DFT-PBEsol gives Co4CuRu2 [P3m1] a formation energy per atom of 0.14 eV/atom. DFT-r2SCAN gives ZnO [I4/m] a formation energy per atom of -1.54 eV/atom. As measured, ZnO (P63mc) has a formation enthalpy of -350.46 kJ/mol (single crystal, 298.15 K, calorimetry). DFT-PBEsol predicts that S2Se2SiSn2 [Cm] has a formation energy per atom of -0.45 eV/atom. r²SCAN+SOC gives NbSi4Ti [C2/m] (remark: doubtful: it includes the strain energy of another functional's geometry) a formation energy per atom of -0.47 eV/atom. DFT-PBEsol predicts that Hf2NbSb [P4/mmm] has a formation energy per atom of -0.37 eV/atom. DFT-PBEsol gives HfIn5Zn2Zr3 [Pm] a formation energy per atom of -0.32 eV/atom. SevenNet-l3i5 (machine-learned potential) predicts that BaNb3O6Ta [I4/mmm] has a formation energy per atom of -2.39 eV/atom. SevenNet-l3i5 (machine-learned potential) gives MoNbTa7 [Imm2] a formation energy per atom of -0.04 eV/atom. WC predicts that RbHgBr3 [C2/m] (remark: doubtful: it includes the strain energy of another functional's geometry) has a formation energy per atom of -1.09 eV/atom. DFT-PBEsol predicts that Al9Nb2Ta [C2/m] has a formation energy per atom of -0.40 eV/atom. DFT-r2SCAN predicts that La2RuAlO6 [R-3] has a formation energy per atom of -2.97 eV/atom. PET-OMat-S (machine-learned potential) gives IrCo5 [P-62m] a formation energy per atom of 0.01 eV/atom. DFT-HSE06 predicts that Ba5Cd3Zn3 [P-6m2] (remark: doubtful: it includes the strain energy of another functional's geometry) has a formation energy per atom of -0.21 eV/atom. PET-MAD-S 1.6 (machine-learned potential) predicts that Ag2As6SiSn3 [P1] has a formation energy per atom of -0.01 eV/atom. DFT-HSE06 gives chalcopyrite As2BeGe a formation energy per atom of -0.26 eV/atom. DFT-HSE06 gives K2CdSnS4 [C2] a formation energy per atom of -0.96 eV/atom. MACE-MPA-0 (machine-learned potential) gives CaO3 [Aea2] a formation energy per atom of -1.61 eV/atom. DFT-PBEsol predicts that Pb3SnTe3S [Cm] has a formation energy per atom of -0.37 eV/atom. DFT-HSE06 gives BrCaI2K [P2_1/m] (remark: doubtful: it relaxed to a cell whose proportions differ from the given one's by over 8%) a formation energy per atom of -1.91 eV/atom. WC gives Cd4S3Se5Zn4 [P3m1] (remark: doubtful: it includes the strain energy of another functional's geometry) a formation energy per atom of -0.61 eV/atom. SCAN+rVV10 predicts that Sc2Se3 [P-3m1] has a formation energy per atom of -1.87 eV/atom. DFT-r2SCAN gives Ni3Sn4 [R-3m] a formation energy per atom of -0.17 eV/atom. Measurements on Ni3Sn4 (C2/m) find a formation enthalpy of -168 kJ/mol (solution calorimetry in liquid tin). GAM predicts that AgAlSSe [I2_12_12_1] has a formation energy per atom of -0.36 eV/atom. BEEF-vdW gives Ag3AuCu2Ga4 [Amm2] (remark: doubtful: it includes the strain energy of another functional's geometry) a formation energy per atom of 0.02 eV/atom. DFT-PBEsol predicts that Ca3CoMn2P6Ru3 [F222] has a formation energy per atom of -0.91 eV/atom. DFT-r2SCAN gives MnPt3Sb8 [R-3] (remark: not the ground state; doubtful: it includes the strain energy of another functional's geometry) a formation energy per atom of -0.40 eV/atom. optPBE-vdW predicts that Co2Y2Zr [Immm] (remark: doubtful: it includes the strain energy of another functional's geometry) has a formation energy per atom of -0.27 eV/atom. DFT-PBEsol predicts that Ag3AuCa2Ge2S8 [P2] has a formation energy per atom of -0.69 eV/atom. DFT-HSE06 gives Co2FeNi2Pt5 [P4/mmm] (remark: doubtful: it includes the strain energy of another functional's geometry) a formation energy per atom of -0.38 eV/atom. MACE-MPA-0 (machine-learned potential) gives CdHgO2 [Pmmn] (remark: doubtful: it includes the strain energy of another functional's geometry) a formation energy per atom of -0.69 eV/atom. DFT-r2SCAN predicts that Sn3Ge3Si2C4 [P1] has a formation energy per atom of 0.55 eV/atom. mBEEF predicts that Rh2SnY3 [P4/mmm] (remark: doubtful: it includes the strain energy of another functional's geometry) has a formation energy per atom of -0.86 eV/atom.